First-principles data

| formula | symmetry | case | experimental value | method | remark | volume per atom [Å^3/atom] |
|---|---|---|---|---|---|---|
| tetragonal CaRhNiGe2 | I-4m2, No. 119 | - | - | SOGGA | - | 16.6 |
| RuIrNiAl3 | P3m1 | - | - | DFT (r2SCAN) | - | 12.8 |
| MoPt2-type VPt2 | - | (010) biaxial strain, ε = -2.25% | unstrained VPt2 (Immm): volume = 14.39 Å³/atom (diffraction) | rev-vdW-DF2 | - | 14.2 |
| tetragonal Ti2Ir2NiCuAl2 | P-4m2, No. 115 | - | - | DFT-PBEsol | - | 13.6 |
| monoclinic La2Fe2Si2C | C2/m, No. 12 | - | - | hybrid DFT (HSE06) | - | 17.4 |
| rhombohedral MgCd2Zn2O5 | R3m, No. 160 | (10-10) biaxial strain, ε = +1% | - | SevenNet-0+D3(BJ) (machine-learned potential) | - | 13.9 |
| Pt2Ni2CuRu3 | Fmmm | -2% biaxial strain in the (001) plane | - | PET-MAD-S 1.6 (machine-learned potential) | - | 12.7 |
| monoclinic CdHgSTe | Cm, No. 8 | - | - | DFT (r2SCAN) | - | 30.2 |
| monoclinic Os2O5 | C2/m, No. 12 | - | - | TM | - | 13.0 |
| orthorhombic Ag2Al | Cmmm, No. 65 | - | - | PET-MAD-S 1.6 (machine-learned potential) | - | 16.5 |
| cubic chromium monocarbide | Fm-3m, No. 225 | (110) biaxial strain, ε = +0.8% | - | DFT (r2SCAN) | - | 8.9 |
| tetragonal indium(III) arsenate | I41/a, No. 88 | - | - | DFT (LDA) | - | 10.6 |
| Y2ZrN3 | C2/m | - | - | r2SCAN+SOC | - | 13.6 |
| AlB2-type yttrium disilicide | - | - | volume = 17.71 Å³/atom (diffraction) | PET-MAD-S 1.6 (machine-learned potential) | - | 19.2 |
| BaLaCoO4 | I4mm | - | - | MACE-MPA-0 (machine-learned potential) | - | 14.9 |
| tetragonal MgMnNi4Au2N2 | I4/mmm, No. 139 | (100) biaxial strain, ε = -1% | - | MACE-MPA-0 (machine-learned potential) | not the ground state | 11.9 |
| tetragonal AlGa2PAs2 | I-4m2, No. 119 | - | - | DFT (r2SCAN) | - | 21.9 |
| rhombohedral europium oxyfluoride | - | - | - | DFT (r2SCAN) | - | 14.0 |
| tetragonal Ba2NbSnO6 | P4/mmm, No. 123 | - | - | hybrid DFT (HSE06) | - | 14.2 |
| tetragonal CdZn2S2Se | I-4m2, No. 119 | P = 2 GPa | - | DFT (r2SCAN) | - | 21.9 |
| zinc-blende AlP | F-43m | - | - | SevenNet-0 (machine-learned potential) | - | 20.8 |
| orthorhombic GeSnO4 | Pmmm, No. 47 | - | - | PET-MAD-S 1.6 (machine-learned potential) | - | 10.8 |
| tetragonal AgCuIn4 | P4/mmm, No. 123 | - | - | DFT (r2SCAN) | - | 22.4 |
| tetragonal KMg4Sb3 | P4/mmm, No. 123 | - | - | DFT-PBEsol | - | 29.8 |
| hexagonal Hf2Zr2Al3 | P6/mmm, No. 191 | - | - | PET-OMat-S (machine-learned potential) | - | 19.5 |
| orthorhombic nickel monosilicide | Pnma, No. 62 | under uniaxial strain of +2.25% in the [010] direction | unstrained NiSi (Pnma): volume = 12.09 Å³/atom (diffraction) | AM05 | - | 11.7 |
| rhombohedral CdZn4Se3Te2 | R3m, No. 160 | - | - | PET-MAD-S 1.6 (machine-learned potential) | - | 26.1 |
| CsRbCd2P2 | P-3m1 | - | - | DFT-PBEsol | - | 30.5 |
| ReIr5 | Cmmm | -1.5% biaxial strain in the (001) plane | - | HSEsol | - | 13.6 |
| monoclinic CaPtAs2O8 | C2/m, No. 12 | - | - | DFT (r2SCAN) | - | 13.0 |
| hexagonal MgCuGa | P-62m, No. 189 | - | - | DFT-PBEsol | - | 15.8 |
| N | P63/mmc | +1.5% uniaxial strain along [11-20] | - | r2SCAN+D3(BJ) | doubtful: two programs disagree under rev-vdW-DF2 | 20.3 |